Simulation summary

Q: What does LDA give for intermetallic TiMo3 (space group #63)?
A: The calculated band gap is 0.00 eV.

Q: What does SCAN give for the titanium tungsten niobium silicide TiW2NbSi4 (space group #25)?
A: The density of states within about 0.2 eV of the Fermi level is 0.441 states/eV per atom.

Q: What does r2SCAN-L give for ZrNbSiC (space group #186) (using the ZrNbAlC cell parameters)?
A: The density of states within about 0.2 eV of the Fermi level is 0.421 states/eV per atom.

Task: estimate the r2SCAN+D3(BJ) result for CdMg5S5Se (space group #156).
Answer: calculated smallest direct gap 2.804 eV

Q: What does PET-OMAD-S (machine-learned potential) give for ordered Ga0.5Al0.5Sb (space group #11) (remark: without LO-TO splitting)?
A: The highest zone-center phonon frequency is 317 cm-1.

Task: estimate the EAM (force field) result for ordered W0.75Mo1.25Ta (space group #44).
Answer: shear modulus (Hill average) 108.7 GPa, Young's modulus (Hill average) 284.6 GPa, highest zone-centre vibration of the computed cell 232.1 cm⁻¹, energy of mixing from WMo3 and WTa3 in the Fm-3m structure -50.85 meV/atom, Poisson's ratio (Hill average) 0.309 and longitudinal speed of sound in a polycrystal 5.154 km/s

Q: What does AM05 give for the strontium magnesium phosphide SrMg2P2 (space group #164)?
A: The formation energy is -0.96 eV/atom.

Task: estimate the PBEsol result for the indium gallium vanadium oxide InGaV2O8 (space group #12).
Answer: bulk modulus 91 GPa

Task: estimate the r2SCAN result for ZnH2CdO2Cl2 (space group P3m1).
Answer: density 4.203 g/cm³, mean distance to the nearest neighbour 1.685 Å, lattice constant a 3.509 Å, lattice constant c 10.47 Å and mean distance from the Zn site to its 3 nearest neighbours 2.158 Å

Q: What does PET-OMat-S (machine-learned potential) give for intermetallic TiNbGaAl (space group #47) (biaxial ε∥ = +1%, (100) plane)?
A: The volume is 16.4 Å³/atom.

Q: What does PBEsol+SOC give for the strontium platinum germanide Sr2Pt3Ge (space group #166)?
A: The density of states within about 0.2 eV of the Fermi level is 0.502 states/eV per atom.

Task: estimate the HSE06 result for RbMgSbI6 (space group #149) (under 8 GPa).
Answer: volume 34.0 Å³/atom

Task: estimate the r2SCAN result for intermetallic SrZn5 (space group #216).
Answer: volume 18.7 Å³/atom
Experiment gives SrZn5 (Pnma) a volume of 19.59 Å³/atom (diffraction).

Task: estimate the AM05 result for CdSbO2I (space group #11).
Answer: transverse speed of sound in a polycrystal 1.524 km/s and elastic Debye temperature 187.0 K

Q: What does PBEsol give for K2NiF4-type barium orthoplumbate (remark: without LO-TO splitting)?
A: The highest zone-center phonon frequency is 557 cm-1.

Task: estimate the AM05 result for manganese(II) oxide (MnO) (space group #36).
Answer: largest spin moment on one atom 3.998 μB
When MnO (Fm-3m) is measured, the ordered moment is 4.79 μB (for Mn).

Task: estimate the r2SCAN result for Pd3Au (space group I4/mmm) (at 2 GPa) (remark: without LO-TO splitting).
Answer: highest zone-center phonon frequency 206 cm-1

Q: What does HSE06 give for intermetallic MoPt (space group #51) (shear strain of +3.6% between the [010] and [001] directions)?
A: The calculated band gap is 0.00 eV.

Q: What does PBEsol give for chalcopyrite BeSiN2 (space group I-42d) (at 5 GPa)?
A: The volume is 8.2 Å³/atom.
When BeSiN2 (Pna21) at ambient pressure is measured, the volume is 8.36 Å³/atom (diffraction).

Task: estimate the Stillinger-Weber (force field) result for CdZnSeTe (space group I212121) (at 8 GPa).
Answer: lowest optical phonon at the zone centre (negative if imaginary) 94.91 cm⁻¹

Q: What does TPSS give for ordered Sn0.5Ge0.25Si0.25 (space group #160) (remark: doubtful: it includes the strain energy of another functional's geometry)?
A: The formation energy is 0.10 eV/atom.

Task: estimate the r2SCAN+D3(BJ)-ATM result for MgGeN2 (space group I-42d).
Answer: formation energy -0.75 eV/atom

Q: What does HSE06 give for intermetallic LuRuZn2 (space group #139) (remark: doubtful: it includes the strain energy of another functional's geometry)?
A: The formation energy is -0.36 eV/atom.

Q: What does WC give for the gold bismuth fluoride Au5BiF8 (space group #12)?
A: The volume is 15.9 Å³/atom.

Task: estimate the EAM (force field) result for hcp palladium.
Answer: lowest optical phonon at the zone centre (negative if imaginary) 80.30 cm⁻¹

Q: What does r2SCAN give for the hafnium aluminum sulfide HfAlS (space group #129) (using the HfGaS cell parameters)?
A: The resistivity times mean free path, ρλ (along c) is 84.89 10⁻¹⁶ Ω m².

Task: estimate the BLYP result for Sc8CoIr (space group P-1).
Answer: density of states within about 0.4 eV of the Fermi level 1.208 states/eV per atom

Q: What does optPBE-vdW give for scandium nitride (ScN) (space group #136)?
A: The volume is 15.1 Å³/atom.
Experiment gives ScN (Fm-3m) a volume of 11.39 Å³/atom (diffraction).

Task: estimate the r2SCAN+rVV10 result for Ge3Te4 (space group #166).
Answer: lowest optical phonon at the zone centre (negative if imaginary) 26.02 cm⁻¹

Q: What does r2SCAN give for the rubidium cadmium oxide Rb2CdO2 (space group #139)?
A: The hole mass (harmonic mean over directions) is 2.105 m_e.

Q: What does r2SCAN give for the zirconium nickel silicide ZrNiSi (space group #139)?
A: The phonon-limited resistivity at 300 K is 21.7 μΩ cm.

Q: What does r2SCAN give for the scandium aluminum nitride Sc2AlN3 (space group #139) (+2.25% [001] uniaxial strain, lateral dimensions fixed)?
A: The calculated band gap is 0.74 eV.